Simulation summary

| compound | space group | system | functional | remark | m_e* [m₀] | lab value |
|---|---|---|---|---|---|---|
| InSbSeTe2 | - | 2D sheet | revPBE | - | 0.33 | - |
| Ba3P4 | Fdd2 | on the lattice of Sr3P4 | PBE | doubtful: the gap is so narrow that the bands may be inverted | 0.35 | - |
| BeZnO2 | I-42d | - | TASK | - | 0.40 | - |
| Sn3SiO8 | Cmmm | +1% uniaxial strain along [001] | PW91 | - | 0.15 | - |
| LiAlTi2O6 | P4/mmm | - | PBE | - | 0.37 | - |
| Cs3Bi | Fm-3m | at 2 GPa | PBEsol | - | 0.37 | - |
| YGa2AlN4 | P-42m | - | PBEsol | - | 0.21 | - |
| HfZr2SnO8 | C222 | - | PBE | - | 1.05 | - |
| Pb2BiVO6 | Amm2 | - | PBEsol | - | 0.75 | - |
| CsMgCl3 | R-3m | - | PBEsol | - | 0.40 | - |
| KCuBrI | R3m | at 1.5 GPa | PBEsol | - | 0.25 | - |
| CsAgCl2 | P-3m1 | - | r2SCAN | - | 0.37 | - |
| ordered Mg0.375Cd0.375Zn0.25O | Pmm2 | - | r2SCAN | - | 0.24 | - |
| Al3PAsSb | Imm2 | - | rev-vdW-DF2 | - | 0.19 | - |
| ordered Ta0.75Nb0.25NO | Cm | +1% equibiaxial strain in (001) | r2SCAN | - | 1.26 | - |
| ordered W0.75Mo0.25SeTe | Pmm2 | [001] axis strained uniaxially by -3% | rev-vdW-DF2 | - | 0.56 | - |
| HfSn3O8 | Pmmm | +1.5% shear strain between [100] and [001] | rev-vdW-DF2 | - | 0.23 | - |
| Li4Zn2SiGeO8 | Pm | - | r2SCAN | - | 0.43 | - |
| Ge3Hf3N8 | P-6 | -1% biaxial strain in the (0001) plane | PBEsol | - | 0.31 | - |
| HfO2 | Pbcn | - | PBEsol | - | 0.97 | - |
| Pb3ZrHfSnO9 | Pm | [100] axis strained uniaxially by +1% | rSCAN | doubtful | 0.39 | - |
| PbCd2S3 | Imm2 | - | PBE | doubtful | 0.46 | - |
| CuAlAsCl | R3m | -1.2% equibiaxial strain in (0001) | PBEsol+U | - | 0.21 | - |
| Pb7S6Se | R3m | - | PBE | - | 0.52 | - |
| wurtzite CuCl | P63mc | +1.6% uniaxial strain along [1-100] | RPBE | - | 0.25 | unstrained CuCl (F-43m): electron mass = 0.5 m_e (quoted handbook value) |
| defect chalcopyrite CdGa2Te4 | I-4 | - | GLLB-SC | - | 0.13 | - |
| LiBS2 | R3m | at 2 GPa | PW91 | - | 0.46 | - |
| CdSnO2 | P4mm | - | vdW-DF2 | - | 0.71 | - |
| ordered Sc0.5In0.5N | P4/mmm | - | LDA | - | 0.09 | - |
| WN2 (tungsten dinitride) | Fd-3m | [001] axis strained uniaxially by +4.5% | PBE | - | 0.15 | - |
| FeOCl-type zirconium nitride bromide | - | +1.6% equibiaxial strain in (001) | r2SCAN+D3(BJ) | doubtful | 0.47 | - |
| SnWO5 | Pm | +3.6% [100]/[010] shear strain | PBE | doubtful: the cells may differ in a second way, such as a distortion that only some of them made, so their differences needn't come from the stated change | 0.56 | - |